First-principles data

Crystal; Space group; System; Method; Result; measured
antifluorite potassium selenide; #225; at 3 GPa; GGA-PBEsol; theoretical band gap 2.38 eV; -
MgO; Fm-3m; -; GGA-PBEsol; K_0 161 GPa; bulk modulus 164 GPa
α-gallium; -; at 10 GPa; GGA-PBEsol; "DOS near E_F (about ±0.2 eV) 0.159 states/eV per atom; average electron speed at the Fermi level 8.814 10⁵ m/s; ħω_p (directional average) 6.021 eV; mean ρ_0 × λ over crystal directions 17.34 10⁻¹⁶ Ω m²"; -
ordered Sc0.5In0.5N; #123; -2% biaxial strain in the (001) plane; GGA-PBEsol; "a-axis length 3.149 Å; length of lattice vector c 4.680 Å; theoretical density 6.719 g/cm^3; mean nearest-neighbor separation 2.227 Å; min. N–1NN distance 2.227 Å; longest N–neighbour distance in the first coordination sphere 2.340 Å"; -